First-principles data

[r2SCAN] In4LaRh2Y (C2/m), SL with (m, n) = (2, 2): cell volume per atom = 22 A^3/atom
[SCAN+rVV10] B2 MnRh: cell volume per atom = 14 A^3/atom; vs experiment: volume 14.10 Å³/atom (diffraction)